Calculated properties

PBEsol gives SrCu₂As₂ (strontium copper arsenide) (space group I4/mmm) a density of 6.546 g/cc, an avg. NN distance rNN of 2.608 angstrom, a cell parameter a of 4.142 angstrom, a lattice parameter c of 10.78 angstrom and an average Cu-site bond length (4 nearest neighbors) of 2.450 angstrom. In the lab, SrCu2As2 (I4/mmm) shows a = 4.272, c = 10.2 Å (ThCr2Si2-type tetragonal, 300 K, powder XRD).

PBE gives GaYN2 (space group Cm) a density of 5.272 g/cc, an avg. NN distance rNN of 2.057 angstrom, a cell parameter a of 12.26 angstrom, a cell length b of 3.544 angstrom, a lattice parameter c of 8.198 angstrom and a β angle of the conventional unit cell of 97.94 deg.

PBEsol predicts that RbBF4 (space group Cmcm) has a density of 2.627 g/cc, an avg. NN distance rNN of 1.645 angstrom, a cell parameter a of 7.756 angstrom, a cell length b of 7.069 angstrom, a lattice parameter c of 7.944 angstrom and an average Rb-site bond length (8 nearest neighbors) of 2.894 angstrom.

PBE+D3(BJ) gives ordered Sb₂S₁.₅Te₁.₅ (space group P2/m) a density of 5.825 g/cc, an avg. NN distance rNN of 2.768 angstrom, a cell parameter a of 6.875 angstrom, a cell length b of 4.080 angstrom, a lattice parameter c of 9.948 angstrom and a β angle of the conventional unit cell of 99.33 deg.

PBEsol predicts that TaSi4Ge5 (space group Cm) has a density of 4.923 g/cc, an avg. NN distance rNN of 2.403 angstrom, a cell parameter a of 20.93 angstrom, a cell length b of 3.878 angstrom, a lattice parameter c of 5.666 angstrom and a β angle of the conventional unit cell of 105.6 deg.

PBEsol gives BaSrZr2O6 (space group P-6m2) a density of 5.220 g/cc, an avg. NN distance rNN of 2.255 angstrom, a cell parameter a of 5.784 angstrom, a lattice parameter c of 5.527 angstrom and an average O-site bond length (2 nearest neighbors) of 2.096 angstrom.

PBEsol gives TaMoC2 (space group P-6m2) a density of 10.14 g/cc, an avg. NN distance rNN of 2.095 angstrom, a cell parameter a of 3.629 angstrom, a lattice parameter c of 4.320 angstrom and an average Mo-site bond length (5 nearest neighbors) of 2.121 angstrom.

PBE predicts that IrCoSi4 (space group P4/mmm) has a density of 7.107 g/cc, an avg. NN distance rNN of 2.352 angstrom, a cell parameter a of 3.839 angstrom, a lattice parameter c of 5.762 angstrom and an average Ir-site bond length (8 nearest neighbors) of 2.478 angstrom.

r²SCAN predicts that HfTa₂ intermetallic (space group Fd3̄m) has a density of 15.07 g/cc, an avg. NN distance rNN of 2.920 angstrom, a cell parameter a of 7.809 angstrom and an average Ta-site bond length (6 nearest neighbors) of 2.761 angstrom.

PBEsol predicts that Pb (space group Im3̄m) has a density of 11.56 g/cc, an avg. NN distance rNN of 3.381 angstrom, a cell parameter a of 3.904 angstrom and an average Pb-site bond length (8 nearest neighbors) of 3.381 angstrom. Experimentally, Pb (fcc, Fm-3m) has a density of 11.4 g/cm³ (298 K).

PBE predicts that HfVO₄ (hafnium vanadium oxide) (space group P2₁) (ferromagnetic (010) sheets with alternating magnetization) has a density of 7.719 g/cc and an avg. NN distance rNN of 1.976 angstrom.

PBEsol gives V6GaAl5 (space group C2/m) a density of 5.127 g/cc, an avg. NN distance rNN of 2.624 angstrom, a cell parameter a of 7.022 angstrom, a cell length b of 8.037 angstrom, a lattice parameter c of 6.115 angstrom and a β angle of the conventional unit cell of 106.7 deg.

PBEsol gives InGa2Al2Sb5 (space group R3m) a density of 5.064 g/cc, an avg. NN distance rNN of 2.673 angstrom, a cell parameter a of 4.396 angstrom, a lattice parameter c of 53.90 angstrom and an average Sb-site bond length (4 nearest neighbors) of 2.694 angstrom.

PBEsol gives zinc-blende HgSe (space group F-43m) a density of 8.020 g/cc, an avg. NN distance rNN of 2.659 angstrom, a cell parameter a of 6.141 angstrom and an average Hg-site bond length (4 nearest neighbors) of 2.659 angstrom. In the lab, it shows a density of 8.19 g/cm³ (tiemannite) and a = 6.084 Å (zincblende, 298 K).

PBEsol gives Li₈TiO₆ (lithium titanium oxide) (space group P6₃cm) a density of 2.330 g/cc, an avg. NN distance rNN of 1.900 angstrom, a cell parameter a of 5.524 angstrom, a lattice parameter c of 10.75 angstrom and an average Ti-site bond length (4 nearest neighbors) of 1.816 angstrom.

PBE predicts that GeSc₂SeTe₃ (space group Imm2) has a density of 5.274 g/cc, an avg. NN distance rNN of 2.780 angstrom, a cell parameter a of 5.810 angstrom, a cell length b of 5.892 angstrom, a lattice parameter c of 11.48 angstrom and an average Sc-site bond length (first coordination sphere) of 2.897 angstrom.